{"formula": "WMoSi4", "sg": "P2", "case": "-3% biaxial strain in the (001) plane", "xc": "PBEsol", "mean atomic volume [Å³/atom]": 12.7}
{"formula": "Mg2ZnO3", "sg": "Immm", "case": "(010) in-plane biaxial strain of -0.8%", "xc": "rigid-ion Morse (force field)", "energy relative to the unstrained structure [meV per atom]": 1.294, "mean in-plane normal stress in the tension-positive convention [GPa]": -2.827}
{"formula": "Fe3Co4Ni2Sn3", "sg": "P-3m1", "xc": "LDA", "average DOS within approximately ±0.4 eV of the Fermi level [states/eV per atom]": 1.162, "spin polarisation near the Fermi level [%]": -57.90, "largest single-site spin moment (m_max) [Bohr magnetons]": 2.776}
{"formula": "Cd2TiSiO6", "sg": "Fm-3m", "case": "on the lattice of Ca2TiSiO6", "xc": "r2SCAN", "average nearest-neighbor distance [angstrom]": 1.958, "average Cd-site bond length (12 nearest neighbors) [angstrom]": 2.622}
{"formula": "orthorhombic YBa2Cu3O7", "case": "(010) in-plane biaxial strain of -1.5%", "xc": "PBEsol", "average DOS within approximately ±0.4 eV of the Fermi level [states/eV per atom]": 0.327, "energy relative to the unstrained structure [meV per atom]": 3.870, "mean in-plane normal stress in the tension-positive convention [GPa]": -3.079}
{"formula": "B2NP", "sg": "R3m", "xc": "PBE", "min. optical phonon freq. at Γ (imag. as negative) [cm⁻¹]": 296.8}
{"formula": "CoPd", "sg": "R-3m", "xc": "r2SCAN", "average DOS within approximately ±0.2 eV of the Fermi level [states/eV per atom]": 1.019, "Fermi-surface average of vF [10⁵ m/s]": 3.880, "spin polarisation near the Fermi level [%]": -74.79, "largest single-site spin moment (m_max) [Bohr magnetons]": 2.077, "experiment": "CoPd (phase not stated): ordered moment 1.97 μB (for Co, neutron diffraction)"}
{"formula": "CSi2", "sg": "P3m1", "xc": "rev-vdW-DF2", "average DOS within approximately ±0.4 eV of the Fermi level [states/eV per atom]": 0.203}
{"formula": "TaSi4C5", "sg": "R3m", "xc": "PBE", "crystal density [g/cm³]": 5.210, "average nearest-neighbor distance [angstrom]": 1.922, "lattice constant a [angstrom]": 3.139, "c-axis lattice parameter [angstrom]": 39.59, "average Ta-site bond length (4 nearest neighbors) [angstrom]": 2.078}
{"formula": "FeNbO4", "sg": "Cmmm", "xc": "PBEsol", "remark": "not the ground state", "crystal density [g/cm³]": 5.345, "average nearest-neighbor distance [angstrom]": 1.981, "lattice constant a [angstrom]": 6.523, "unit-cell parameter b [angstrom]": 6.703, "c-axis lattice parameter [angstrom]": 3.023, "average Fe-site bond length (6 nearest neighbors) [angstrom]": 2.010}
{"formula": "CoNiTe2", "sg": "P-3m1", "case": "uniaxially strained by -2% along [0001]", "xc": "PBE", "remark": "doubtful", "minimum distance from Co to its nearest neighbors [angstrom]": 2.591, "distance from Co to its farthest first-shell neighbor [angstrom]": 2.619}
{"formula": "NbMoGe2Si2", "sg": "Pm", "case": "+1.5% biaxial strain in (001), no Poisson relaxation", "xc": "PET-OMat-S (machine-learned potential)", "energy relative to the unstrained structure [meV per atom]": 7.500, "mean in-plane normal stress in the tension-positive convention [GPa]": 4.892}
{"formula": "GePtS2Se2", "sg": "P3m1", "xc": "PBE+D3(BJ)", "formation energy [eV atom⁻¹]": -0.31}
{"formula": "KLaZr2O6", "sg": "Pmma", "case": "+1.5% biaxial strain in the (001) plane", "xc": "PBE", "lattice constant a [angstrom]": 5.927, "unit-cell parameter b [angstrom]": 8.462, "c-axis lattice parameter [angstrom]": 5.779, "crystal density [g/cm³]": 5.230, "average nearest-neighbor distance [angstrom]": 2.197, "minimum distance from O to its nearest neighbors [angstrom]": 2.067}
{"formula": "Ni2Ge", "sg": "P63/mmc", "case": "on the lattice of Ni2Si", "xc": "PBEsol", "largest single-site spin moment (m_max) [Bohr magnetons]": 0.000}
{"formula": "CdCaO2", "sg": "P-4m2", "xc": "r2SCAN", "remark": "doubtful", "hole conductivity effective mass (directional harmonic mean) [m₀]": 2.180}
{"formula": "CuCo2AuSn2", "sg": "P-3m1", "xc": "PET-OMat-S (machine-learned potential)", "elastic modulus C44 [GPa]": 10.65, "ν (Hill average)": 0.411, "polycrystalline P-wave velocity [km s⁻¹]": 3.862, "aggregate shear-wave velocity VS [km s⁻¹]": 1.502, "θD^el [K]": 203.6}
{"formula": "VO2", "sg": "I41/a", "case": "with the lattice vectors of NbO2", "xc": "HSEsol", "net magnetization [μB/atom]": 0.33}
{"formula": "Fe3MnSiO7", "sg": "P63", "xc": "PBE+U", "formation energy [eV atom⁻¹]": -2.05}
{"formula": "MnFe2CoNi8", "sg": "P4/mmm", "case": "uniaxially strained by -4.5% along [001]", "xc": "PBE", "average strain perpendicular to the loading direction [%]": 1.856}
{"formula": "Sn2CSiO8", "sg": "C2", "xc": "PET-OMat-S (machine-learned potential)", "mean atomic volume [Å³/atom]": 14.2}
{"formula": "fluorite ZrO2", "case": "at 4 gigapascals", "xc": "r2SCAN", "mean atomic volume [Å³/atom]": 10.8, "experiment": "ZrO2 (Fm-3m) at ambient pressure: volume 11.34 Å³/atom (diffraction)"}
{"formula": "ordered Mg0.5Zn0.5O", "sg": "Pm", "case": "+2.25% shear deformation between [001] and [010]", "xc": "PBEsol", "average nearest-neighbor distance [angstrom]": 1.969, "minimum distance from Zn to its nearest neighbors [angstrom]": 1.969, "distance from Zn to its farthest first-shell neighbor [angstrom]": 1.987}
{"formula": "Ga3AlP3Sb", "sg": "Pmm2", "case": "with the lattice vectors of Ga3AlAs3Sb", "xc": "LDA", "average nearest-neighbor distance [angstrom]": 2.456, "average P-site bond length (4 nearest neighbors) [angstrom]": 2.434}
{"formula": "SnGe9Si2", "sg": "P3m1", "case": "-2.4% biaxial strain in the (0001) plane", "xc": "GFN1-xTB (tight binding)", "energy relative to the unstrained structure [meV per atom]": 9.283, "mean in-plane normal stress in the tension-positive convention [GPa]": -2.885}
{"formula": "ordered Sn0.5Si0.5", "sg": "F-43m", "case": "-4.5% biaxial strain in (111), no Poisson relaxation", "xc": "GFN1-xTB (tight binding)", "remark": "without LO-TO splitting", "top zone-centre optical mode [cm⁻¹]": 411}
{"formula": "Pd2Pt2GeSi", "sg": "P-6m2", "xc": "PET-OMat-S (machine-learned potential)", "remark": "without LO-TO splitting", "top zone-centre optical mode [cm⁻¹]": 265}
{"formula": "ordered HfS1.2Se0.8", "sg": "P-3m1", "case": "P-3m1-type order, 10% pairs of dissimilar atoms", "xc": "PBE+D3(BJ)", "crystal density [g/cm³]": 6.865, "average nearest-neighbor distance [angstrom]": 2.592, "lattice constant a [angstrom]": 3.650, "c-axis lattice parameter [angstrom]": 29.37}
{"formula": "CuNi7", "sg": "Fm-3m", "xc": "r2SCAN", "mean atomic volume [Å³/atom]": 10.6}
{"formula": "SrSnSb", "sg": "R3", "xc": "TPSS", "average DOS within approximately ±0.4 eV of the Fermi level [states/eV per atom]": 0.420}
{"formula": "ZnGa2Se4", "case": "atomically thin sheet", "xc": "PBEsol", "ionization potential (IP) [eV]": 4.76}
{"formula": "Sn2PbSi", "sg": "P-4m2", "xc": "PBEsol", "crystal density [g/cm³]": 6.162, "average nearest-neighbor distance [angstrom]": 2.697, "lattice constant a [angstrom]": 4.453, "c-axis lattice parameter [angstrom]": 6.425, "average Pb-site bond length (4 nearest neighbors) [angstrom]": 2.852}